First-principles data

AM05 predicts that MnN (P63mc) has a density of states within about 0.2 eV of the Fermi level of 0.807 states/eV per atom, a mean Fermi velocity of 2.752 10⁵ m/s, a spin polarisation near the Fermi level of -41.07 % and a largest spin moment on one atom of 1.179 μB. Experiment gives MnN (theta-MnN, tetragonally distorted NaCl type, I4/mmm) an ordered moment of 3.3 μB (for Mn, 300 K, neutron powder diffraction).